First-principles data

With PBEsol, we obtain for LiInTe2 [P3m1] (+1.5% biaxial strain parallel to (0001)) a calculated bandgap energy of 0.0 eV. In experiments on unstrained LiInTe2 (chalcopyrite, I-42d), the band gap is 1.46 eV.
Calculations on hexagonal GeSb4Te7 with HSE06@PBE (remark: doubtful: the step to a band edge, which was taken from another method's bands, may not hold here) yield a calculated bandgap energy of 0.3 eV. As measured, GeSb4Te7 (amorphous) has an optical gap of 0.5 eV (film, optical transmission).
Calculations on chalcopyrite AgInSe2 with PBE+D3 yield a calculated bandgap energy of 0.0 eV. Experiment gives it a band gap of 1.2 eV.
Calculations on NaLaGe2O6 [I-42m] with PBE yield a calculated bandgap energy of 1.4 eV.
With PBEsol+U, we obtain for delafossite CuInO2 (-1% biaxial strain parallel to (0001)) a calculated bandgap energy of 0.7 eV.
Calculations on Hg3Zn3STe5 [P3m1] with HSE06 yield a calculated bandgap energy of 0.3 eV.
Calculations on RuIr3Ni2Si3 [P3m1] with LDA+SOC yield a calculated bandgap energy of 0.0 eV.
Calculations on MoTi2Cr2N5 [R3m] (constrained to the ZrTi2Cr2N5 lattice) with PBE yield a calculated bandgap energy of 0.0 eV.
With PBE, we obtain for In6P5As [P3m1] a calculated bandgap energy of 0.4 eV.
With LDA, we obtain for Na3Ag2F5 [Immm] (-1% uniaxial strain along [001]) a calculated bandgap energy of 0.7 eV.
With GW (G₀W₀@PBE), we obtain for BP [F-43m] (constrained to the BAs lattice) a calculated bandgap energy of 2.2 eV. Experimentally, unstrained BP (F-43m) has a band gap of 2.0 eV (300 K).
Calculations on InAl2As3 [P3m1] with PBE+D4 yield a calculated bandgap energy of 0.8 eV.
Calculations on CsH2PO4 [P21/m] (+3.38% shear strain between [001] and [010]) with HSE06@PBE yield a calculated bandgap energy of 7.2 eV.
Calculations on CdZn2SSe2 [Cm] (+0.5% uniaxial strain parallel to [100]) with PBEsol yield a calculated bandgap energy of 1.1 eV.
With r2SCAN+rVV10, we obtain for ScAlS2Se [P2/m] a calculated bandgap energy of 0.2 eV.
With WC, we obtain for ZrSi3O8 [R3m] (at 0.5 GPa) a calculated bandgap energy of 4.9 eV.
Calculations on O1-NiO2 [P-3m1] (+0.5% biaxial strain in the (0001) plane) with PBE yield a calculated bandgap energy of 0.8 eV.
Calculations on CsBe2BO3F2 [R32] with HSE06@PBE yield a calculated bandgap energy of 7.7 eV. In experiments on it, the optical gap is 8.23 eV (UV absorption edge).
With RPBE, we obtain for LaPdCu4 [R3m] (at 9 GPa) a calculated bandgap energy of 0.0 eV.
Calculations on In4YSc3N8 [P3m1] with r²SCAN yield a calculated bandgap energy of 1.3 eV.
Calculations on ordered BeZnS0.5Te1.5 [Cm] (+2% biaxial strain parallel to (001)) with HSE06@PBE yield a calculated bandgap energy of 2.1 eV.
Calculations on a 2D slab of AuF2 with PBEsol (remark: doubtful: it relaxed to a cell whose proportions differ from the given one's by over 8%) yield a calculated bandgap energy of 0.0 eV.
With PBEsol, we obtain for CsAsCl4 [Cmmm] a calculated bandgap energy of 1.9 eV.
With GW (G₀W₀@PBE), we obtain for ordered Hf0.5Ti0.5O2 [I-4m2] a calculated bandgap energy of 4.1 eV. In experiments on Hf0.5Ti0.5O2 (orthorhombic, Pbcn), the optical gap is 3.42 eV (film, annealed, indirect allowed transition, XPS Hf:Ti 0.38:0.62, optical absorption).
Calculations on SrBeTiPb2 [P4/nmm] (constrained to the CaBeTiPb2 lattice) with PBE yield a calculated bandgap energy of 0.0 eV.
With HSE06@PBE, we obtain for Cd2ZnTe3 [Cm] (-0.5% uniaxial strain parallel to [001]) a calculated bandgap energy of 1.3 eV.
Calculations on CoZnO3 [R-3] (+1% uniaxial strain parallel to [0001]) with LDA+U yield a calculated bandgap energy of 0.0 eV.
With WC, we obtain for TaS4 [P4/mcc] a calculated bandgap energy of 0.0 eV.
Calculations on HfTa3Si4 [Pm] with rev-vdW-DF2 yield a calculated bandgap energy of 0.0 eV.
With HSE06@PBE, we obtain for ordered In0.125Ga0.875Se [P3m1] (ε_biax = -4.5% in the (0001) plane, all other strains zero) a calculated bandgap energy of 1.7 eV.
With PBEsol, we obtain for VMnP [P4/nmm] (+3% biaxial strain parallel to (110)) (remark: doubtful) a calculated bandgap energy of 0.0 eV.
Calculations on SrCd2Sb2 [P-3m1] (constrained to the SrMg2Sb2 lattice) with LAK yield a calculated bandgap energy of 0.6 eV.